{"compound": "Mo2 Si6 W1(010)", "space_group": "Immm, orthorhombic", "system": "t_film = 7.8 Å", "method": "RPBE", "density of states within about 0.2 eV of the Fermi level [states/eV per atom]": 0.510}
{"compound": "gallium(II) sulfide", "space_group": "R-3m, rhombohedral", "system": "atomically thin sheet, 3 monolayers", "method": "r2SCAN", "calculated smallest direct gap [eV]": 2.355, "expt.": "GaS (3-layer polytype, R-3m): band gap 2.55 eV (film, room-temperature photoluminescence)"}
{"compound": "chromium(III) fluoride", "space_group": "R-3c, rhombohedral", "system": "neutral interstitial chromium (Cr_{i}), 32-atom host supercell, F-rich regime", "method": "PBE", "formation energy [eV]": 13.04}
{"compound": "Hg2 Mg1 S1 Te2", "space_group": "Imm2, orthorhombic", "method": "PET-MAD-S 1.6+D3(BJ) (machine-learned potential)", "volume [Å³ per atom]": 30.6}
{"compound": "β-silicon carbide(110)", "system": "H-passivated thin film, t = 6.2 Å", "method": "PBEsol", "distance between the film's outermost nuclei other than H [Å]": 4.607, "shortest distance between two atoms other than H [Å]": 1.871}
{"compound": "K2Au2GeSe4", "space_group": "Fddd", "system": "(010) surface, 14.0 Å film", "method": "WC", "ionization potential [eV]": 5.01}
{"compound": "Se4 Sn1 Ti1", "space_group": "P3m1, trigonal", "method": "PBE+D3(BJ)", "lattice constant a [Å]": 3.676, "lattice constant c [Å]": 12.06}
{"compound": "rock-salt sodium fluoride(001)", "space_group": "Fm-3m, cubic", "system": "t_film = 4.7 Å", "method": "PW91", "ionization potential [eV]": 6.85}
{"compound": "gallium selenide", "system": "lead substitutional on gallium (Pb_{Ga}) in a sheet, in-plane biaxial strain ε = +2%, substitution fraction 1/18", "method": "PBEsol", "substitution energy [eV]": 1.59}
{"compound": "Cd2SSe", "space_group": "R-3m", "system": "(11-20) surface, 4.0 Å film", "method": "PBE", "ionization potential [eV]": 5.37}
{"compound": "Cd2 Se3 Te3 Zn4", "space_group": "P3m1, trigonal", "system": "aluminum substitutional on cadmium (Al_{Cd}) (site 2 of 2), doped with 16.7% aluminum", "method": "r2SCAN", "lattice constant a [Å]": 4.272, "lattice constant c [Å]": 21.00, "mean distance from the doped site to its 4 nearest neighbours [Å]": 2.434, "change in volume per atom [%]": -0.149}
{"compound": "Ge3 Sn1", "space_group": "P3m1, trigonal", "method": "PET-OMAD-S (machine-learned potential)", "volume [Å³ per atom]": 25.7}
{"compound": "Al2AsSb", "space_group": "P3m1", "system": "neutral Sb-on-Al antisite (next to 1 As and 3 Sb), 36-atom cell, from the pure elements", "method": "PBE+D4", "remark": "doubtful: it includes the strain energy of another functional's geometry", "formation energy [eV]": 1.91}
{"compound": "B2 Ni1 Ta1", "space_group": "Pnma, orthorhombic", "method": "r2SCAN", "formation energy [eV per atom]": -0.66}
{"compound": "Cl1 Cs6 I1 O2", "space_group": "P-6m2, hexagonal", "method": "PBE", "formation energy [eV per atom]": -1.35}
{"compound": "TiSnS4", "system": "(110) film, about 8 Å thick (on the ordered crystal's own axes)", "method": "PBEsol", "ionization potential [eV]": 6.09}
{"compound": "Si6C3SnGe2", "space_group": "Cm", "method": "r2SCAN", "density of states within about 0.4 eV of the Fermi level [states/eV per atom]": 0.059, "highest zone-centre vibration of the computed cell [cm⁻¹]": 731.3, "energy of mixing from Si2CSn and Si2CGe in the R3m structure [meV/atom]": -3.764}
{"compound": "GaAlAsSb", "space_group": "R3m", "system": "(11-20) surface, 6.2 Å film", "method": "PBE", "remark": "doubtful: it includes the strain energy of another functional's geometry", "surface energy [J/m²]": 0.54}
{"compound": "Ge3 Si7", "space_group": "Cm, monoclinic", "system": "boron substitutional on silicon (B_{Si}) (site 6 of 7), 1 in every 21 substituted", "method": "LDA", "lattice constant a [Å]": 12.66, "lattice constant b [Å]": 3.817, "lattice constant c [Å]": 9.346, "mean distance from the doped site to its 4 nearest neighbours [Å]": 2.046, "change in volume per atom [%]": -3.171}
{"compound": "R-niobium pentoxide(110)", "system": "t_film = 7.3 Å", "method": "PBEsol", "ionization potential [eV]": 6.83, "expt.": "Nb2O5 (phase not stated): ionisation energy 7.79 eV"}
{"compound": "C2 Nb1 Ta1", "space_group": "R-3m, rhombohedral", "method": "LDA", "density of states within about 0.2 eV of the Fermi level [states/eV per atom]": 0.335, "mean Fermi velocity [10⁵ m/s]": 7.559}
{"compound": "Sr2HfZrO6", "space_group": "I4/m", "system": "(100) surface, 5.8 Å film", "method": "PBE", "surface energy [J/m²]": 0.97}
{"compound": "Cl4 Pd1 Tl2", "space_group": "P4/mmm, tetragonal", "system": "lead substitutional on thallium (Pb_{Tl}), 1 in every 8 substituted", "method": "PET-OMAD-S (machine-learned potential)", "substitution energy [eV]": -0.21}
{"compound": "orthorhombic zinc monoantimonide", "method": "mBJ", "calculated widest gap near the Fermi level [eV]": 0.561, "calculated gap between filled and empty levels [eV]": 0.561, "expt.": "band gap 0.5 eV (298 K)"}